DFT results

Compound	Symmetry	Method	Remark	Energy of formation [eV per atom]	experiment
ZnAs2Te	R3m	HSE06+D3(BJ)	-	-0.09	-
ordered Mg<sub>0.5</sub>Zn<sub>0.5</sub>S<sub>0.25</sub>Se<sub>0.5</sub>Te<sub>0.25</sub>	Amm2, orthorhombic	HSE06 hybrid DFT	-	-1.04	-
HfZrMoSe6	R3	r2SCAN+D3(BJ)	-	-1.17	-
In6S2OSe6	Imm2	DFT-LDA	doubtful: it includes the strain energy of another functional's geometry	-0.60	-
Rh<sub>4</sub>PdNi	Amm2, orthorhombic	r2SCAN meta-GGA	-	0.08	-
InAl<sub>5</sub>P<sub>6</sub>	C222, orthorhombic	DFT-LDA	doubtful: it includes the strain energy of another functional's geometry	-0.56	-
Ba<sub>4</sub>Al<sub>6</sub>O<sub>12</sub>Se	I-43m, cubic	HSE06 hybrid DFT	-	-3.16	-
GeCl<sub>3</sub>F<sub>3</sub>Si	C2/m, monoclinic	rVV10	-	-1.76	-
HfVO<sub>4</sub>	C2/m, monoclinic	optB88-vdW	doubtful: it includes the strain energy of another functional's geometry	-3.21	-
AgCuAuSn	Pmmm	DFT (PBEsol)	-	-0.01	-
Bi<sub>8</sub>Te<sub>3</sub>	R-3m, rhombohedral	SevenNet-0+D3(BJ) (machine-learned potential)	-	-0.11	-
half-Heusler TiNiPb	F-43m, cubic	PET-OMat-S+D3(BJ) (machine-learned potential)	-	-0.22	-
Mn3Se4	Fd-3m	SevenNet-0 (machine-learned potential)	not the ground state	-0.43	-
LaCo<sub>2</sub>GeSb	P4/nmm, tetragonal	DFT (PBEsol)	-	-0.60	-
chalcopyrite CuGaS2	I-42d	DFT (PBEsol)	-	-0.62	-
MoIr<sub>7</sub>	P-6m2, hexagonal	PET-OMat-S (machine-learned potential)	-	-0.13	-
ScAl3BN5	Cm	HSE06 hybrid DFT	-	-1.29	-
Cs<sub>2</sub>MgSi	Cmcm, orthorhombic	MACE-MPA-0 (machine-learned potential)	-	0.09	-
Cd3N2	R-3c	HSE06 hybrid DFT	doubtful: it includes the strain energy of another functional's geometry	0.60	Cd3N2 (Ia-3): formation enthalpy 162 kJ/mol (298 K)
niobium disulfide	Pa-3, cubic	r2SCAN+D3(BJ)	-	-0.89	NbS2 (phase not stated): formation enthalpy -356 kJ/mol, or -1.23 eV/atom (298.15 K)
CoPt<sub>2</sub>PdGe<sub>4</sub>	Pm, monoclinic	rMS-RPBEl	doubtful: it includes the strain energy of another functional's geometry	-0.49	-
Pd8CoCuIn6	I4/mmm	SevenNet-l3i5 (machine-learned potential)	-	-0.39	-
MnTe2	R-3m	r2SCAN+rVV10	doubtful: it includes the strain energy of another functional's geometry	-0.39	MnTe2 (Pa-3): formation enthalpy -124.7 kJ/mol (powder, 298 K, EMF with liquid electrolyte)
HfPtO<sub>4</sub>	I4<sub>1</sub>md, tetragonal	DFT (PBEsol)	-	-2.06	-
Pt5Ru	Cmmm	LAK	doubtful: it includes the strain energy of another functional's geometry	0.03	-
AuBi<sub>2</sub>F<sub>8</sub>	C2/m, monoclinic	WC	-	-1.99	-
AsS<sub>2</sub>	R-3m, rhombohedral	r2SCAN+D3(BJ)	-	-0.05	-
Ba<sub>2</sub>PtCuZn<sub>6</sub>	Fm-3m, cubic	DFT (PBEsol)	-	-0.21	-
Si<sub>2</sub>CN<sub>4</sub>	Aea2, orthorhombic	PET-OMat-S (machine-learned potential)	-	-0.74	-
ordered Hf<sub>1.5</sub>Ti<sub>0.5</sub>BiAs	P-6m2, hexagonal	PET-MAD-S 1.6 (machine-learned potential)	-	-0.72	-
Hf<sub>10</sub>Al<sub>6</sub>N	P-31m, trigonal	MS-B86bl	doubtful: it includes the strain energy of another functional's geometry	-0.48	-
Sc<sub>2</sub>PdSb<sub>3</sub>	P-4m2, tetragonal	PET-OMat-S (machine-learned potential)	-	-0.61	-